Within MS-B86bl, Bi2Te3 (R-3m) (at 2 GPa) is found to have a volume of 31.6 Å^3/atom. In the lab, Bi2Te3 (R-3m) at ambient pressure shows a volume of 33.95 Å³/atom (diffraction).

Within AM05, trigonal cesium potassium iodide (CsK2I3) (P-3m1) is found to have a volume of 50.1 Å^3/atom.

Within PBEsol, tetragonal intermetallic PdCu2Al3 (P4/mmm) (-1.6% (001) biaxial strain) is found to have a volume of 13.2 Å^3/atom.

Within PBEsol, hexagonal intermetallic TaW2 (P6_3/mmc) is found to have a volume of 17.1 Å^3/atom.

Within r2SCAN, orthorhombic sodium indium bromide (NaIn2Br3) (Immm) (Imm2 atomic arrangement) is found to have a volume of 32.9 Å^3/atom.

Within PBEsol, hexagonal magnesium cadmium zinc selenide (MgCdZnSe3) (P6_3mc) is found to have a volume of 25.5 Å^3/atom.

Within r2SCAN, cubic titanium niobium fluoride (TiNbF6) (Fm-3m) is found to have a volume of 16.3 Å^3/atom.

Within PBEsol, tetragonal intermetallic MnPt4Ni3 (I4/mmm) is found to have a volume of 13.0 Å^3/atom.

tetragonal strontium platinum silver antimonide (Sr2Pt4AgSb3) (P-4m2) was studied in PET-MAD-S 1.6 (machine-learned potential), where its volume equals 22.7 Å^3/atom.

Within PBEsol, cubic intermetallic PdAgZnGa (F-43m) is found to have a volume of 14.7 Å^3/atom.

MnFe6Ni (Pmm2) was studied in PET-OMat-S (machine-learned potential), where its volume equals 11.4 Å^3/atom.

Within HSE06, NiB4 (R-3m) (+1.6% biaxial strain in the (0001) plane) is found to have a volume of 7.3 Å^3/atom.

Within PBEsol, TiTe (Cmcm) is found to have a volume of 20.4 Å^3/atom. As measured, TiTe (P63/mmc) has a volume of 20.34 Å³/atom (diffraction).

rhombohedral NaIBr2 (R-3m) was studied in PBEsol, where its volume equals 37.1 Å^3/atom.

Within PBEsol, trigonal Be5Hg3S7Se (P3m1) (+1.6% (10-10) biaxial strain) is found to have a volume of 18.6 Å^3/atom.

Within MACE-MPA-0 (machine-learned potential), hexagonal uranium cobalt silicide (U2Co3Si) (P6_3/mmc) (+3.6% (0001) biaxial strain) is found to have a volume of 14.5 Å^3/atom.